Computed values

| Formula | Symmetry | Functional | Formation energy [eV/atom] | observed |
|---|---|---|---|---|
| tetragonal I2 La1 | No. 139 | DFT-PBE | -1.43 | - |
| Y2NiSi2 | Amm2 | DFT (r2SCAN) | -0.83 | - |
| cubic Al2 Fe1 Ni1 | No. 225 | DFT (r2SCAN) | -0.45 | AlFe0.5Ni0.5 (alloy, Pm-3m): formation enthalpy -89 kJ/mol (high-temperature direct synthesis calorimetry) |
| monoclinic Li1 Lu1 O8 W2 | No. 13 | hybrid DFT (HSE06) | -2.55 | - |
| orthorhombic Pt2 Rh1 Ta1 | No. 63 | DFT (r2SCAN) | -0.75 | - |
| monoclinic Bi1 K1 O2 | No. 13 | DFT (r2SCAN) | -1.43 | - |
| rhombohedral F6 Ni1 Sn1 | No. 148 | r2SCAN+U | -2.59 | - |
| LuMg2 | Fd-3m | DFT (r2SCAN) | -0.04 | - |